Crystal & Space group & Case & Theory & Remark & Result & experimental value \\
\hline
MgZnO$_{2}$ & Pmm2, #25 & - & rigid-ion Morse (force field) & - & bulk modulus 136 GPa & - \\
HfTa$_{4}$W$_{2}$C$_{7}$ & R3m, #160 & - & PET-OMat-S (machine-learned potential) & - & elastic constant C44 221.3 GPa; Poisson's ratio (Hill average) 0.252; longitudinal speed of sound in a polycrystal 6.220 km/s; transverse speed of sound in a polycrystal 3.581 km/s; elastic Debye temperature 529.6 K & - \\
Fe2CoPt2Ni3 & Pmm2 & - & PW91 & - & net moment 1.29 μB/atom & - \\
silicon dicarbide (SiC$_{2}$) & P-3m1, #164 & +0.5% biaxial strain parallel to (0001) & non-SCC DFTB (tight binding) & - & volume 9.4 Å³/atom & - \\
SnTiReTe$_{6}$ & Cm, #8 & - & revPBE & - & density of states within about 0.2 eV of the Fermi level 0.418 states/eV per atom & - \\
PbBi$_{2}$TiO$_{6}$ & R3, #146 & +1% biaxial strain parallel to (0001) & PBE0 & doubtful: the k-points may have missed a band edge, or a crossing of bands & calculated smallest direct gap 4.078 eV & - \\
Al$_{2}$PAs & P3m1, #156 & - & GW (G₀W₀@PBE) & - & calculated smallest direct gap 2.948 eV & - \\
Ga$_{3}$AlN$_{3}$P & P3m1, #156 & - & PET-MAD-S 1.6 (machine-learned potential) & - & lowest optical phonon at the zone centre (negative if imaginary) 49.72 cm⁻¹ & - \\
Hf$_{3}$ZrO$_{8}$ & P-4m2, #115 & in the unit cell of Hf$_{3}$TiO$_{8}$ & r2SCAN & doubtful & hole mass (harmonic mean over directions) 1.192 m_e & - \\
MnNbAs$_{2}$ & P-3m1, #164 & -1% biaxial strain parallel to (0001) & PBE & doubtful: it relaxed to a cell whose proportions differ from the given one's by over 8% & density of states within about 0.2 eV of the Fermi level 0.653 states/eV per atom; mean Fermi velocity 3.291 10⁵ m/s; spin polarisation near the Fermi level -35.60 %; largest spin moment on one atom 3.478 μB; energy relative to the unstrained cell 1.516 meV/atom; mean in-plane stress, positive in tension -1.169 GPa & - \\
TaNbN2 & C2/m & - & LDA & - & density of states within about 0.2 eV of the Fermi level 0.191 states/eV per atom & - \\
Co3Pt2Ni3 & Pm & - & PBE & - & net moment 0.98 μB/atom & - \\
BiInGa$_{2}$O$_{6}$ & P-3m1, #164 & - & rSCAN & doubtful: it includes the strain energy of another functional's geometry & energy of formation -1.73 eV/atom & - \\
Cr$_{3}$MoO$_{12}$ & I4mm, #107 & in the unit cell of W$_{3}$MoO$_{12}$ & PBEsol & doubtful & density of states within about 0.4 eV of the Fermi level 0.275 states/eV per atom & - \\
BaB$_{2}$S$_{4}$ & Cc, #9 & +2.4% equibiaxial strain in (100), other strain components zero & MACE-MPA-0 (machine-learned potential) & - & energy relative to the unstrained cell 6.895 meV/atom; mean in-plane stress, positive in tension 1.972 GPa & - \\
TaWRh$_{6}$ & P4/mmm, #123 & - & PET-OMat-S (machine-learned potential) & - & elastic constant C44 185.9 GPa; Poisson's ratio (Hill average) 0.261; longitudinal speed of sound in a polycrystal 5.724 km/s; transverse speed of sound in a polycrystal 3.254 km/s; elastic Debye temperature 441.0 K & - \\
BaTi$_{2}$Sb$_{2}$S & P4/mmm, #123 & - & PBEsol & - & volume 23.7 Å³/atom & - \\
Hf$_{2}$SiGeTe$_{8}$ & Pmmm, #47 & - & r2SCAN & - & density of states within about 0.4 eV of the Fermi level 0.566 states/eV per atom & - \\
Ba3SnS5 & I4/mcm & +2% biaxial strain in the (001) plane & PET-OMAD-S+D3(BJ) (machine-learned potential) & - & energy relative to the unstrained cell 3.502 meV/atom; mean in-plane stress, positive in tension 0.982 GPa & - \\
PbZnS$_{2}$ & R-3m, #166 & - & PET-MAD-S 1.6 (machine-learned potential) & without LO-TO splitting & top optical phonon 278 cm-1 & - \\
CdHgTe$_{2}$ & P-4m2, #115 & under an applied pressure of 4 GPa & PBEsol & without LO-TO splitting & top optical phonon 172 cm-1 & - \\
SnReS$_{2}$Se$_{2}$ & P3m1, #156 & - & LDA & doubtful: it includes the strain energy of another functional's geometry & energy of formation -0.21 eV/atom & - \\
vanadium(V) oxide (V$_{2}$O$_{5}$) & P2/m, #10 & under an applied pressure of 5 GPa & r2SCAN+rVV10 & - & calculated band gap 1.81 eV & V2O5 (orthorhombic Pmmn) at ambient pressure: optical gap 2.08 eV (powder, 300 K, UV-vis diffuse reflectance) \\
PbCdS$_{2}$ & P3m1, #156 & under an applied pressure of 0.5 GPa & GLLB-SC & - & calculated band gap 2.51 eV & - \\